Simulation summary

SnSi₅C₆ (P3m1, No. 156), -3.6% biaxial strain in the (10-10) plane by MACE-MPA-0 (machine-learned potential) → volume 10.8 A^3/atom
B₃P₂As (I4̄m2, No. 119) by HSE06@PBE → theoretical VBM–CBM gap 1.82 eV
In₂GaAl₃N₆ (P3m1, No. 156), at 10 GPa by r2SCAN meta-GGA → volume 11.6 A^3/atom
Pb₂TiSnO₆ (Amm2, No. 38), +3.6% shear strain between [010] and [001] by DFT (PBE) (remark: doubtful: the cells may differ in a second way, such as a distortion that only some of them made, so their differences needn't come from the stated change) → electron effective mass 0.38 m_e
VNb₂TaO₈ (Cmmm, No. 65) by DFT (PBEsol) (remark: doubtful: it includes the strain energy of another functional's geometry) → E_f -2.65 eV per atom
HfGe₂TiO₈ (C222, No. 21) by DFT (PBE) → E_f -2.41 eV per atom
CdZnGeO₄ (Imma, No. 74), on the lattice of CdZnSiO4 by DFT-LDA → theoretical VBM–CBM gap 0.77 eV
beta-Ge3N4 (P63/m) by HSE06@PBE → theoretical VBM–CBM gap 3.30 eV
GaBNP (P-6m2), -0.5% biaxial strain in the (0001) plane by PBE+D3(BJ) → min. optical phonon freq. at Γ (imag. as negative) 25.05 cm^-1
alpha-rhombohedral B by PET-MAD-S 1.6 (machine-learned potential) → volume 7.1 A^3/atom [measured: volume = 7.32 Å³/atom (diffraction)]
NiAs-type SnCu by DFT (PBEsol) → volume 18.4 A^3/atom [measured: volume = 19.33 Å³/atom (diffraction)]
Na₂Hf₃Cl₈ (R3̄m, No. 166) by DFT-LDA → electronic density of states near the Fermi level (within about 0.4 eV) 0.363 states/eV per atom
MnCuF₄ (Cmmm, No. 65) by DFT (PBEsol) → E_f -1.94 eV per atom
Fe₂Co₂N (P4/mmm, No. 123), -2.4% biaxial strain in the (001) plane by DFT (PBE) → length of lattice vector a 3.693 Å, c 3.742 Å, mass per unit volume 7.924 g/cm^3, average nearest-neighbor distance ⟨d_NN⟩ 2.004 Å, distance from cobalt to the closest atom in its first coordination shell 1.871 Å, longest center-to-vertex distance in the Co coordination polyhedron 2.629 Å
GaAlO₃ (R3m, No. 160) by DFT (PBE) → E_f -2.35 eV per atom
Ga3AlAs4 (P3m1), +1.5% uniaxial strain along [0001] by PBE+D3+SOC → theoretical VBM–CBM gap 0.51 eV [measured: Ga0.75Al0.25As (alloy, F-43m): band gap = 1.81 eV (film, 300 K, direct, reflectivity)]
WS₃ (Pm3̄m, No. 221) by rVV10 → electronic density of states near the Fermi level (within about 0.2 eV) 0.633 states/eV per atom, mean Fermi velocity ⟨v_F⟩ 5.291 10⁵ m/s
AgTaN₂ (R3̄m, No. 166) by DFT (PBEsol) → theoretical VBM–CBM gap 0.95 eV
AuCrTe₂ (P3̄m1, No. 164), +2% biaxial strain in the (11-20) plane, other dimensions held by PET-OMat-S (machine-learned potential) → E_strained − E_unstrained 7.414 meV/atom, average of the two in-plane principal stresses (tension taken as positive) 2.400 GPa
CeAlSn (I4₁md, No. 109), -0.8% biaxial strain in the (001) plane by PET-OMat-S (machine-learned potential) → volume 25.7 A^3/atom
Ga2Al3As5 (I-4m2), -0.8% biaxial strain in the (001) plane by revPBE+D3(BJ) → orientationally averaged effective hole mass (harmonic average) 0.198 m_e, E_strained − E_unstrained 1.038 meV/atom, average of the two in-plane principal stresses (tension taken as positive) -0.940 GPa
CuAlCr2Se6 (R3) by DFT (PBEsol) → net magnetization 0.47 μB/atom
LaLuSi₂O₇ (C2, No. 5) by DFT (PBEsol) → theoretical lowest direct bandgap 4.641 eV
C15 HfV2 (Fd-3m) by DFT-LDA → E_f 0.02 eV per atom